DFT results

MgHg7SSe7 (P3m1) by PET-MAD-S 1.6+D3(BJ) (machine-learned potential) => average volume per atom 28 Å³ per atom
Mg2Zn2SnPbO8 (C2/m) by HSE => average volume per atom 12 Å³ per atom
VO2 (Fm-3m) by LDA+U => average volume per atom 9 Å³ per atom [measured: VO2 (P21/c): volume 9.79 Å³/atom (diffraction)]
CaGe4O9 (C2), +0.5% biaxial strain in the (010) plane by GGA-PBEsol => average volume per atom 12 Å³ per atom
Mo4STe7 (P3m1) by LDA => average volume per atom 23 Å³ per atom
TaW3 (Immm), +1% biaxial strain in the (001) plane by GGA-PBEsol => average volume per atom 16 Å³ per atom
YbWF6 (Fm-3m) by GGA-PBEsol => average volume per atom 19 Å³ per atom
W2IrPt (Cmmm) by BLYP => average volume per atom 16 Å³ per atom
PbSc2HfO6 (R3) by GGA-PBEsol => average volume per atom 13 Å³ per atom
Zn2GeO4 (I-42m) by vdW-DF => average volume per atom 14 Å³ per atom [measured: Zn2GeO4 (R-3): volume 13.41 Å³/atom (diffraction)]
Ca2HgF6 (Immm), -1.2% biaxial strain in the (001) plane by LDA => average volume per atom 13 Å³ per atom
HfSnSi2O8 (I-4m2) by r2SCAN0+SOC => average volume per atom 10 Å³ per atom